DFT results

PBE+D3(BJ) run on CuAu-ordered Ga2AsP in P-4m2 finished: volume = 21.7 Å³ per atom
HSE06@PBE run on SnZrCa2O6 in P4/mmm finished: calculated electronic band gap = 4.23 eV
SCAN run on MoW2NbS8 in Pmm2, +2% (010) biaxial strain finished: calculated electronic band gap = 0.00 eV
PBEsol run on ZrTaCN in P3m1, uniaxial strain ∥ [1-100]: +1.2% finished: a-axis length = 3.085 Å, unit-cell parameter c = 5.762 Å, crystallographic density Dx = 10.51 g/cm3, average nearest-neighbor distance = 2.255 Å, shortest N–neighbor distance in the first coordination shell = 2.248 Å, distance from nitrogen to the furthest atom in its first coordination sphere = 2.335 Å
MACE-MPA-0+D3(BJ) (machine-learned potential) run on TaLu3O7 in Cmmm finished: ΔHf = -3.63 eV/atom
LDA run on InBSb2 in P3m1 finished: ΔHf = 0.45 eV/atom
PBE run on Zn2Ca2S3Se in P3m1 finished: crystallographic density Dx = 3.041 g/cm3, average nearest-neighbor distance = 2.515 Å, a-axis length = 4.170 Å, unit-cell parameter c = 14.00 Å, average Ca-site bond length (4 nearest neighbors) = 2.674 Å
PBE run on AlPt in P-6m2 finished: calculated electronic band gap = 0.00 eV; vs expt.: AlPt (cubic chiral B20 (FeSi type), P213): band gap 0 eV (metallic, no gap)
MACE-MPA-0+D3(BJ) (machine-learned potential) run on TiHfS4 in I4_1/amd finished: volume = 21.8 Å³ per atom
PBE run on Cd2AuAgAs2 in R3m, with the lattice vectors of AgAuCd2Sb2 finished: average nearest-neighbor distance = 2.883 Å, average As-site bond length (4 nearest neighbors) = 2.891 Å
GFN1-xTB (tight binding) run on InBi3SeTe5 in Cm finished: frequency of the lowest Γ-point optical mode (negative values denote imaginary frequencies) = 26.25 1/cm
PBE run on ScBi2FeO6 in R3, -0.5% biaxial strain in the (0001) plane finished: net magnetic moment μ = 0.50 μ_B/atom